[GGA-PBEsol] Hf2ZrGa3Al6 (space group Fmmm), at 6 gigapascals: near-Fermi-level density of states (DOS, window half-width ≈ 0.4 eV) = 0.304 states/eV per atom
[GGA-PBEsol] Ge6STe5 (space group P-3m1): ΔEf = -0.10 eV/atom
[r²SCAN] Cs3KAu2AsP (space group Pm) (remark: doubtful): static k value = 13.2
[HSE06] GaB2P2Sb (space group P3m1) (remark: doubtful: it includes the strain energy of another functional's geometry): ΔEf = -0.01 eV/atom
[GGA-PBEsol] L21 MnCo2Al, (001) in-plane biaxial strain of +1.6%: magnetic moment = 1.00 Bohr magnetons per atom [experiment: unstrained MnCo2Al (Fm-3m): saturation moment per atom = 0.99 μB (polycrystal, 5 K, SQUID magnetometry)]
[HSE06] TlScF6 (space group R-3), at 20 GPa (remark: without LO-TO splitting): highest optical phonon frequency at Γ = 638 cm⁻¹
[PET-OMat-S (machine-learned potential)] SrMgAu2 (space group P4/mmm): Voigt–Reuss–Hill shear modulus = 18.36 GPa, VRH-averaged elastic modulus E = 49.38 GPa, elastic constant C11 = 65.34 GPa, elastic constant C12 = 46.85 GPa, elastic constant C13 = 39.58 GPa, elastic constant C33 = 99.21 GPa
[PET-OMat-S (machine-learned potential)] Cu2PbSeTe2 (space group Cmc2_1): lowest optical-branch frequency at the BZ center (negative for an imaginary mode) = 23.85 cm⁻¹